Computed values

According to DFT (PBEsol), Ba2RuRhGe2 (P-4m2, #115) has a lowest optical phonon frequency at Γ (imaginary shown as negative) of 72.06 cm⁻¹. At the PET-OMAD-S (machine-learned potential) level, K4CdAsP (R3m, #160) shows a bulk elastic modulus of 16 GPa. At the DFT (PBEsol) level, TiTa2Al2 (P4/mbm, #127) shows a C33 of 233.4 GPa, a C44 of 143.4 GPa, a Poisson's ratio (Hill) of 0.234, a polycrystalline P-wave velocity of 5.678 km/s, an aggregate shear-wave velocity VS of 3.346 km/s and an elastic Debye temperature θD of 433.2 K. According to DFT (PBEsol), Sr3FeO (Pm-3m, #221) has a cell length a of 5.048 angstrom, a mass per unit volume of 4.320 g/cc, an average nearest-neighbor distance ⟨dNN⟩ of 2.733 angstrom and an average distance d_avg from Fe to the 12 nearest atoms of 3.570 angstrom. According to r2SCAN meta-GGA, TiCr2Mn (F-43m) (remark: doubtful: a missing or small moment may come from starting with too little spin, or none) has an enthalpy of formation of 0.16 eV/atom. At the HISS level, HfFeIrAl (F-43m, #216) shows a calculated bandgap of 2.07 eV. At the SevenNet-l3i5 (machine-learned potential) level, ZnPb2SnTe4 (P2/m) shows a mean atomic volume of 31.8 Å³ per atom. At the PET-OMat-S (machine-learned potential) level, VP4 (C2/m) shows an enthalpy of formation of -0.33 eV/atom. According to r²SCAN+D3(BJ), ZrSnTe4 (P3m1) (remark: without LO-TO splitting) has a highest-frequency Γ mode without LO–TO splitting of 211 cm⁻¹. At the r²SCAN+SOC level, Lu2Mg (P63/mmc, #194) (in the unit cell of Lu2In) shows a calculated bandgap of 0.00 eV. According to PET-OMAD-S+D3(BJ) (machine-learned potential), Cd2SrWO6 (C2/m) has a bulk elastic modulus of 127 GPa. At the PET-OMat-S (machine-learned potential) level, Ag2CdSiS2Se2 (Fmm2, #42) (remark: without LO-TO splitting) shows a highest-frequency Γ mode without LO–TO splitting of 446 cm⁻¹. According to DFT (PBEsol), ordered Mg0.25Zn0.75Se (Pm, #6) has a mean atomic volume of 23.3 Å³ per atom. At the MACE-MPA-0+D3(BJ) (machine-learned potential) level, aluminum arsenide (AlAs) ((111) biaxial strain, ε = -2%) shows a mean atomic volume of 22.2 Å³ per atom. Experiment gives unstrained AlAs (F-43m) a volume of 22.67 Å³/atom (diffraction). According to DFT (PBEsol), GaAlBN3 (Imm2, #44) has a mean atomic volume of 9.1 Å³ per atom. According to DFT (PBEsol), Cu3AsSe3S (R3m) (at 2 GPa) has a calculated bandgap of 0.00 eV.